First-principles data

ScIn<sub>3</sub>O<sub>6</sub> (#146)
functional: r2SCAN meta-GGA
volumetric mass density: 6.451 g/cc
average nearest-neighbor distance ⟨d<sub>NN</sub>⟩: 2.104 Å
a-axis length: 5.459 Å
cell length c: 14.52 Å
avg. NN distance at the Sc site (6 neighbors): 2.134 Å

Cs<sub>2</sub>SrPbBi<sub>2</sub> (#115)
functional: LAK
electronic density of states near the Fermi level (within about 0.2 eV): 0.219 states/eV per atom

Ag<sub>2</sub>Zn<sub>2</sub>AlGaS<sub>6</sub> (#1)
functional: r²SCAN+D4
volume per atom: 21 Å3/atom

MgPb4Se4S (Immm)
functional: r2SCAN meta-GGA
hole effective mass (harmonic mean over directions): 0.207 m_0
Hill-averaged shear modulus G<sub>H</sub>: 28.94 GPa
Hill-averaged Young's modulus: 73.45 GPa
ω<sub>max</sub>(Γ) of the simulation cell: 242.7 1/cm
ν<sub>VRH</sub>: 0.269
polycrystalline longitudinal elastic wave velocity v<sub>l</sub>: 3.544 km/s

Ta<sub>5</sub>Fe (#123)
functional: GGA-PBEsol
wavenumber of the lowest-lying optical phonon at the Brillouin zone centre (negative if imaginary): 63.56 1/cm

zinc-blende BN, strained +2.25% in shear between [110] and [001]
functional: rSCAN
calculated minimum direct band gap: 9.079 eV
lab value: BN (hexagonal (h-BN), P63/mmc): smallest direct gap 6.45 eV (film, doped, 300 K, photocurrent excitation spectroscopy)

MnFeIrSn (#47)
functional: GGA-PBEsol
remark: without LO-TO splitting
highest Γ-point phonon frequency: 256 1/cm

Nb<sub>2</sub>S<sub>3</sub>O (#6)
functional: rVV10
volume per atom: 19 Å3/atom